Relaxed structures from a DFT study of Si (Fd-3m) with Cd on 1.56% of the Si sites (7.7×10²⁰ cm⁻³); periodic array of neutral dopants, at the undoped r2SCAN lattice

They can include metastable forms, forms that only their symmetry keeps from distorting, and reference structures, such as a clean host or a free molecule. Many lattices were held, and may come from another functional.

A doped cell (1 Cd and 63 Si atoms, net moment 0.5 μB), relaxed in r2SCAN on the undoped crystal's lattice:
64
Lattice="10.8887 0 0 0 10.8887 0 0 0 10.8887" pbc="T T T"
Si 0.665 0.688 0.696
Si 6.144 0.679 0.696
Si 3.4 3.422 0.696
Si 8.848 3.403 0.676
Si 0.685 6.128 0.676
Si 6.124 6.127 0.676
Si 3.409 8.832 0.696
Si 8.85 8.853 0.676
Si 4.763 2.041 2.038
Si 7.486 4.765 2.038
Si 10.212 7.491 2.038
Si 2.047 10.214 2.037
Si 10.197 2.045 2.053
Si 2.043 4.779 2.052
Si 4.766 7.475 2.053
Si 7.501 10.21 2.053
Si 3.404 0.683 3.401
Si 8.849 0.683 3.401
Si 0.685 3.403 3.401
Si 6.124 3.403 3.401
Si 3.404 6.127 3.401
Si 8.849 6.128 3.401
Si 0.685 8.853 3.4
Si 6.124 8.852 3.401
Si 7.5 2.045 4.75
Si 4.766 4.779 4.75
Si 2.043 7.476 4.749
Si 10.197 10.21 4.749
Si 2.046 2.041 4.764
Si 10.212 4.765 4.764
Si 7.486 7.49 4.764
Si 4.763 10.214 4.764
Si 0.665 0.679 6.105
Si 6.143 0.688 6.106
Si 3.409 3.422 6.106
Si 8.849 3.403 6.126
Si 0.685 6.127 6.126
Si 6.124 6.128 6.126
Si 3.4 8.833 6.106
Si 8.848 8.852 6.126
Si 4.853 2.132 7.396
Si 1.953 10.121 7.393
Si 10.212 2.041 7.487
Si 2.046 4.764 7.487
Si 7.5 4.779 7.484
Si 4.762 7.491 7.487
Si 10.197 7.476 7.484
Si 7.485 10.214 7.487
Cd 3.403 0.679 8.848
Si 8.849 0.683 8.845
Si 0.665 3.422 8.85
Si 6.143 3.422 8.84
Si 3.404 6.127 8.845
Si 8.848 6.127 8.845
Si 0.665 8.832 8.84
Si 6.144 8.832 8.85
Si 7.485 2.041 10.203
Si 4.762 4.764 10.203
Si 10.197 4.779 10.207
Si 2.047 7.491 10.203
Si 7.5 7.476 10.207
Si 10.212 10.214 10.203
Si 1.953 2.134 10.296
Si 4.856 10.12 10.297
